Calculated properties

At the PET-OMat-S (machine-learned potential) level, IrMn [C2/m, no. 12] (biaxially strained by +0.75% in the (001) plane) shows a volume per atom of 14 Å³ per atom. When unstrained IrMn (P4/mmm) is measured, the volume is 13.53 Å³/atom (diffraction). At the PBEsol level, Ba3TiO5 [I4/mcm, no. 140] shows a volume per atom of 17 Å³ per atom. At the rev-vdW-DF2 level, FeNbSe4 [P2/m] (at 2 GPa) shows a volume per atom of 19 Å³ per atom. According to PBEsol, barium iron tantalate (Ba2FeTaO6) [Fm-3m, no. 225] has a volume per atom of 13 Å³ per atom.